{"formula": "infinite-layer CaCuO2", "case": "ε_biax = -3% in the (100) plane", "xc": "GGA-PBEsol", "average volume per atom [Å3/atom]": 11.1}
{"formula": "rhombohedral AlBSb2", "sg": "R3m", "xc": "GGA-PBE", "average volume per atom [Å3/atom]": 24.1}
{"formula": "orthorhombic GaAlSbBi", "sg": "Pmm2", "xc": "rSCAN", "average volume per atom [Å3/atom]": 30.8}
{"formula": "monoclinic Fe3CoB4", "sg": "Pm", "case": "uniaxially strained by -2% along [001]", "xc": "GGA-PBEsol", "average volume per atom [Å3/atom]": 7.6}
{"formula": "KLaZr2Se6", "sg": "P4/mmm", "case": "at 6 GPa", "xc": "r²SCAN", "average volume per atom [Å3/atom]": 26.3}
{"formula": "orthorhombic GeSc2Te4", "sg": "Cmme", "xc": "LDA", "average volume per atom [Å3/atom]": 27.3}
{"formula": "orthorhombic Ni2Ag3Cu2Ga", "sg": "Pmmm", "xc": "GGA-PBEsol", "average volume per atom [Å3/atom]": 13.5}
{"formula": "B1 LaP", "xc": "GGA-PBEsol", "average volume per atom [Å3/atom]": 26.6, "observed": "volume = 27.18 Å³/atom (diffraction)"}
{"formula": "bcc In", "case": "initial symmetry I4/mmm", "xc": "GGA-PBE", "remark": "doubtful", "average volume per atom [Å3/atom]": 27.5, "observed": "In (I4/mmm): volume = 26.02 Å³/atom (diffraction)"}
{"formula": "tetragonal Pb2MnHgO4", "sg": "P4/mmm", "case": "P = 7.5 GPa", "xc": "GGA-PBE", "average volume per atom [Å3/atom]": 15.5}
{"formula": "orthorhombic TiTaNb2", "sg": "Pmmm", "xc": "GGA-PBE", "average volume per atom [Å3/atom]": 17.9}
{"formula": "cubic Sr2ZrTiO6", "sg": "Fm-3m", "xc": "GGA-PBEsol", "average volume per atom [Å3/atom]": 12.9}